Simulation summary

We ran MACE-MPA-0 (machine-learned potential) on ordered MgHf0.5Ti0.5N2 (P2/m) and found that its mean atomic volume is 10.6 Å3/atom.
Experiment gives ZrN (Fm-3m) a volume of 11.99 Å³/atom (diffraction). When cubic zirconium nitride is calculated with OFR2, the mean atomic volume is 11.9 Å3/atom.
When CuSc4Mg3 (P4/mmm) is calculated with MACE-MPA-0 (machine-learned potential), the mean atomic volume is 22.0 Å3/atom.
We ran PBEsol on AlY8 (I4/mmm) and found that its mean atomic volume is 28.9 Å3/atom.
When ordered Hf0.25Ti0.25Zr1.5Pd (I4mm) is calculated with HSE06, the mean atomic volume is 19.4 Å3/atom.
We ran WC on FeCo2Ge (Fm-3m) and found that its mean atomic volume is 11.4 Å3/atom.
When Zn2AuY3 (P4/mmm) is calculated with LDA, the mean atomic volume is 21.1 Å3/atom.
Experimentally, BaAl2O4 (P6322) has a volume of 14.82 Å³/atom (diffraction). We ran PBEsol on barium aluminate (C2) and found that its mean atomic volume is 14.8 Å3/atom.
When CrMoW (P3m1) is calculated with PET-OMat-S (machine-learned potential), the mean atomic volume is 14.6 Å3/atom.
We ran r2SCAN on RuIr3Co (C2/m) (remark: doubtful) and found that its mean atomic volume is 13.6 Å3/atom.
We ran PBEsol on GaZnTi (P6_3/mmc) and found that its mean atomic volume is 14.8 Å3/atom.
When Mo5Nb2Ta (Fmmm) is calculated with MACE-MPA-0 (machine-learned potential), the mean atomic volume is 16.6 Å3/atom.
In the lab, SrCd2Ge2 (I4/mmm) shows a volume of 24.18 Å³/atom (diffraction). When SrCd2Ge2 (I4/mmm) is calculated with PET-OMAD-S (machine-learned potential), the mean atomic volume is 23.2 Å3/atom.
When WTi4Hf (Cmmm) is calculated with WC, the mean atomic volume is 17.4 Å3/atom.
Experiment gives PtNbSi (Pnma) a volume of 15.00 Å³/atom (diffraction). We ran MACE-MPA-0 (machine-learned potential) on PtNbSi (Pnma) and found that its mean atomic volume is 15.2 Å3/atom.
We ran r²SCAN+rVV10 on ordered YTe0.5S0.5 (R3m) and found that its mean atomic volume is 24.7 Å3/atom.
We ran HSE06 on Y3PSb2 (Fmmm) and found that its mean atomic volume is 27.3 Å3/atom.
When scheelite-type cesium pertechnetate (I4_1/a) is calculated with LDA (remark: doubtful: it relaxed to a cell whose proportions differ from the given one's by over 8%), the mean atomic volume is 18.7 Å3/atom.
When Cs3InBr4 (I4/mmm) is calculated with HSE06, the mean atomic volume is 46.6 Å3/atom.
We ran r2SCAN on SnRaNa2Se4 (I-42m) and found that its mean atomic volume is 31.1 Å3/atom.
We ran PET-OMat-S (machine-learned potential) on Al2CuAuTe4 (C2) and found that its mean atomic volume is 29.4 Å3/atom.
When TaAlCu4 (F-43m) is calculated with r2SCAN, the mean atomic volume is 13.1 Å3/atom.
We ran PBEsol on half-Heusler HfIrAs (F-43m) and found that its mean atomic volume is 18.6 Å3/atom.
When ordered Sr2Si0.75Ge0.25O4 (P1) is calculated with HSE06, the mean atomic volume is 14.3 Å3/atom.
When Li4OCl2 (I4/mmm) is calculated with PBEsol, the mean atomic volume is 13.0 Å3/atom.
When ordered K2.5Li0.5Sb0.5As0.5 (R3m) is calculated with HSE06, the mean atomic volume is 35.5 Å3/atom.
We ran SevenNet-0 (machine-learned potential) on ordered LaPdAl1.5Ga0.5Ge (C2) and found that its mean atomic volume is 20.1 Å3/atom.
We ran PBEsol on Cs2TiBr5I (I4mm) and found that its mean atomic volume is 34.7 Å3/atom.
We ran PET-OMat-S (machine-learned potential) on Au2AgIn2 (Pmmn) and found that its mean atomic volume is 21.9 Å3/atom.
We ran PBEsol on AlCoF6 (R-3) and found that its mean atomic volume is 11.6 Å3/atom.
When AlZr2C (R-3m) is calculated with MACE-MPA-0 (machine-learned potential), the mean atomic volume is 17.1 Å3/atom.
When Pd3Hf (P63/mmc) is measured, the volume is 15.57 Å³/atom (diffraction). We ran r2SCAN on Pd3Hf (R-3m) and found that its mean atomic volume is 15.8 Å3/atom.